Computed values

Crystal; Space group; System; Theory; Remark; Result; measured
Si; -; -; DFT-HSE06; -; V/N 20 A^3/atom; volume = 20.02 Å³/atom (298 K, diffraction)
(110) Al1 Mn1 surface; Pm3̄m; 6.2 Å film; r2SCAN+rVV10; -; "DOS near E_F (about ±0.2 eV) 0.584 states/eV per atom; near-E_F spin polarization -50.48 %; largest atomic spin magnetic moment 3.835 μB"; -
Co8 Mo3 Sc1; P1̄; middle pair; r2SCAN+rVV10; -; DOS near E_F (about ±0.4 eV) 0.980 states/eV per atom; -
NbPt2; I4/mmm; (110) surface, 4.8 Å film; TASK; -; calculated band gap 0.0 eV; -
BaSrGeAs2; P21; -; mBJ; -; "hole effective mass (harmonic mean over directions) 0.927 m0; 50th-percentile optical transition energy 3.411 eV"; -
(110) P2 Pd7 Sn1 surface; Fmmm; 4.0 Å film; BEEF-vdW; -; calculated band gap 0.0 eV; -
AuCuIn; I4mm; -; DFT-HSE06; doubtful: it includes the strain energy of another functional's geometry; formation enthalpy -0.1 eV per atom; -
Cd1 Sn1 Te4 Zn2; C2/m; -; PET-OMat-S (machine-learned potential); without LO-TO splitting; ω_max(Γ) 139 cm⁻¹; -